DFT results

With MACE-MPA-0 (machine-learned potential), we obtain for IrO2 in P42/mnm (remark: without LO-TO splitting) a highest optical phonon frequency at Γ of 661 1/cm. In experiments on it, the highest zone-centre phonon is 752 cm⁻¹ (rutile, Raman scattering).
With HSE06@PBE, we obtain for Na2LiF3 in Immm a calculated bandgap of 9.0 eV.